Calculated properties

HSE06 hybrid DFT run on MgAgAlSe3 in Cm, -1% uniaxial strain along [010] finished: volume = 25.2 Å³ per atom
DFT (PBEsol) run on Mn3WO8 in P2 (remark: not the ground state) finished: calculated band gap = 0.00 eV
PBE0 run on Ga1 Mn1 N1 O1 in Pca2_1, no. 29 (remark: not the ground state; doubtful) finished: refractive index at 589 nm = 2.125
DFT (PBEsol) run on Cr1 Pt3 in I4/mmm, no. 139, spins parallel finished: volume = 14.3 Å³ per atom [measured: Cr1 Pt3 (Pm-3m): volume 14.52 Å³/atom (diffraction)]
r2SCAN+rVV10 run on tungsten diselenide in P-6m2, no. 187, at 1.5 GPa finished: hole mass (harmonic mean over directions) = 0.854 m_e [measured: WSe2 (monolayer, P63/mmc): hole mass 0.45 m_e (monolayer, temperature dependence of Shubnikov-de Haas oscillation amplitude)]
MS2 run on Cd2 Hg2 Mg1 Te5 in I-4m2, no. 119, +2% uniaxial strain along [001] finished: calculated band gap = 0.42 eV
optB88-vdW run on S1 Se3 Ta1 V1 in P3m1, no. 156 (remark: doubtful: it includes the strain energy of another functional's geometry) finished: formation energy = -0.92 eV per atom
DFT (PBEsol) run on C6 Cr1 Nb2 Ta3 in P3m1, no. 156, -4.5% uniaxial strain along [1-100], other dimensions held finished: mean distance to the nearest neighbour = 2.116 Å, shortest distance from C to its first shell of neighbours = 2.022 Å, longest distance from C to its first shell of neighbours = 2.217 Å
DFT (PBEsol) run on B2 Co1 Mn1 in Pmc2_1, no. 26, at 4 GPa finished: density of states within about 0.2 eV of the Fermi level = 0.651 states/eV per atom, spin polarisation near the Fermi level = -35.86 %, largest spin moment on one atom = 1.587 μB, magnetocrystalline anisotropy (positive for an easy axis) = 0.000 meV/atom, magnetocrystalline anisotropy per volume (positive for an easy axis) = 0.007 MJ/m³, orbital moment of the most magnetic element = 0.009 μB
DFT-LDA run on ZrPd5Ga in P4/mmm finished: volume = 15.4 Å³ per atom
PBEsol+SOC run on Na3Mg4Y in P4/mmm finished: density of states within about 0.2 eV of the Fermi level = 0.689 states/eV per atom
DFT (PBEsol) run on Ba2Zn7Ge in P-4m2 finished: density of states within about 0.2 eV of the Fermi level = 0.704 states/eV per atom
WC run on W2S3Te, sheet finished: mean electron effective mass = 0.47 electron masses
vdW-DF2 run on Ga1 Ir4 Sc5 in P4/mmm, no. 123 (remark: doubtful) finished: density of states within about 0.2 eV of the Fermi level = 0.391 states/eV per atom
HSE06 hybrid DFT run on Al3 Co3 Mo1 Ta1 in Pmm2, no. 25 finished: density of states within about 0.2 eV of the Fermi level = 0.304 states/eV per atom, spin polarisation near the Fermi level = 19.17 %, largest spin moment on one atom = 2.003 μB
MS-PBEl run on N1 V4 in Pm-3m, no. 221 finished: density of states within about 0.2 eV of the Fermi level = 1.161 states/eV per atom